Simulation summary

| formula | symmetry | system | method | remark | top optical phonon [cm-1] | experiment |
|---|---|---|---|---|---|---|
| MoP2 | C2/m | +1.5% biaxial strain in the (001) plane | PET-OMat-S (machine-learned potential) | without LO-TO splitting | 439 | - |
| BeCdSi<sub>2</sub>P<sub>4</sub> | I-4 | - | r2SCAN | without LO-TO splitting | 518 | - |
| SrC<sub>2</sub> (strontium dicarbide) | C2/m | - | r2SCAN | without LO-TO splitting | 1920 | SrC2 (I4/mmm): highest zone-centre phonon 1847 cm⁻¹ (powder, Raman) |
| RuPt | P4/mmm | - | LDA | without LO-TO splitting | 217 | - |
| C49 TiSi2 | Cmcm | +1% biaxial strain in the (100) plane | PBEsol | without LO-TO splitting | 458 | - |
| Si3C | C2/m | -1.5% biaxial strain in the (001) plane | PET-OMat-S (machine-learned potential) | without LO-TO splitting | 690 | - |
| W<sub>2</sub>AuPd<sub>3</sub> | Pmm2 | [001] axis strained by +2.4%, remaining dimensions unchanged | EAM (force field) | without LO-TO splitting | 167 | - |
| NiSe<sub>2</sub> (nickel diselenide) | P-3m1 | biaxially strained by -1.2% in the (0001) plane | rVV10 | without LO-TO splitting | 252 | - |
| TaW3 | Immm | - | rev-vdW-DF2 | without LO-TO splitting | 214 | - |
| Al4PSb3 | I-42m | - | PBEsol | without LO-TO splitting | 388 | - |
| CdPd<sub>2</sub>Cu | Fm-3m | - | MACE-MPA-0 (machine-learned potential) | without LO-TO splitting | 173 | - |
| Mg2Cd3Te5 | I-4m2 | - | r2SCAN | without LO-TO splitting | 278 | - |
| B20 nickel monosilicide | P2<sub>1</sub>3 | [001] axis strained by +2.4%, remaining dimensions unchanged | r2SCAN | without LO-TO splitting | 373 | NiSi (Pnma): highest zone-centre phonon 398 cm⁻¹ (film, Raman scattering at room temperature) |
| Y4Rh3Pd | P4/mmm | - | HSE06 | without LO-TO splitting | 208 | - |
| WC-type ruthenium monoboride | - | biaxially strained by -2% in the (10-10) plane | HSE06 | without LO-TO splitting | 590 | - |
| ordered LiZnAs<sub>0.5</sub>P<sub>0.5</sub> | Cm | - | r2SCAN | without LO-TO splitting | 342 | - |
| BaSr<sub>3</sub>AsGe<sub>3</sub> | Pmm2 | - | PET-MAD-S 1.6 (machine-learned potential) | without LO-TO splitting | 183 | - |
| ordered RbTa<sub>0.5</sub>Nb<sub>0.5</sub>O<sub>3</sub> | R3m | - | PBEsol | without LO-TO splitting | 862 | - |
| ordered Sc<sub>0.5</sub>Al<sub>0.5</sub>N | P-4m2 | biaxially strained by -2% in the (001) plane | PBEsol | without LO-TO splitting | 678 | - |
| Au<sub>7</sub>Cu | Fm-3m | - | PBEsol | without LO-TO splitting | 169 | - |
| ordered Cd<sub>0.75</sub>Zn<sub>0.25</sub>S<sub>0.5</sub>Te<sub>0.5</sub> | P3m1 | - | PBEsol | without LO-TO splitting | 303 | - |
| Sc<sub>3</sub>ZnC | P6<sub>3</sub>/m | - | PBEsol | without LO-TO splitting | 679 | - |
| NaBe4Sb3 | R-3m | - | PET-OMat-S (machine-learned potential) | without LO-TO splitting | 510 | - |
| Ga<sub>3</sub>PAsSb | Imm2 | - | PET-OMAD-S (machine-learned potential) | without LO-TO splitting | 326 | - |